STeZn2 [P-4m2], +3.6% biaxial strain in the (001) plane by TASK → electron band mass 0.22 m_e
α-LiAlO2 [R-3m], at 1.5 GPa by DFT (PBEsol) → minimum optical phonon frequency ω_min at the Γ point (imaginary modes negative) 260.5 cm⁻¹, isotropic average of the lattice thermal conductivity tensor at 300 K 25.19 W/(m·K), 300 K lattice thermal conductivity (LTC) transverse to the c axis 32.43 W/(m·K), phonon thermal conductivity along the c-axis at 300 K 10.70 W/(m·K), average lattice thermal conductivity of the isotopically pure crystal at 300 K 26.25 W/(m·K); vs observed: LiAlO2 (P41212) at ambient pressure: thermal conductivity = 13.5 W/(m K) (300 K, experimental value quoted from Ortiz et al.)